Calculated properties

HSE06 with spin-orbit coupling where it matters, over all directions run on olivine Mg2GeO4 finished: electron band mass = 0.40 m_0
r2SCAN run on Zr2Ge (space group I4/mcm), (001) surface finished: WF = 4.18 eV
the study of a defect (r2SCAN, against HSE06's band edges) run on ordered Hg0.5Cd0.5Se0.5S0.5 (space group No. 160), Co interstitial (Co_i) finished: midgap interstitial formation energy E_form relative to the elemental phase = 0.10 eV
G0W0 with the Wannier-Mott model (from r2SCAN) run on BaInAlTe4 (space group I222) (remark: with the binding by the Wannier-Mott model) finished: G0W0-BSE energy of the first direct exciton = 2.47 eV
r2SCAN run on Hf2Ti3Ge4 (space group P21/c), (102) surface finished: surface energy γ = 1.93 J/m²
r2SCAN run on Y2O2(O2) (space group C2/m) finished: average volume per atom = 12.9 Å³ per atom [experimental value: Y2O2(O2) (P21/c): volume = 17.16 Å³/atom (diffraction)]
r2SCAN+rVV10 run on NbTiBiO6 (space group No. 1) finished: shear modulus of elasticity = 61 GPa, Young's modulus E = 157 GPa
HSE06 run on LaTl3O6 (space group No. 206) finished: calculated lowest direct bandgap = 1.34 eV, calculated band gap including spin-orbit coupling = 1.30 eV
r2SCAN run on Cu3SnP7 (space group P21/m) finished: formation energy from the elements = -0.15 eV atom⁻¹
r2SCAN run on In5La (space group No. 71) finished: shear modulus of elasticity = 23 GPa, Young's modulus E = 59 GPa
r2SCAN run on Bi2TlAu2 (space group No. 139) finished: average volume per atom = 27.1 Å³ per atom
HSE06+D3 run on ZrSe2S (space group No. 11) finished: formation energy from the elements = -1.34 eV atom⁻¹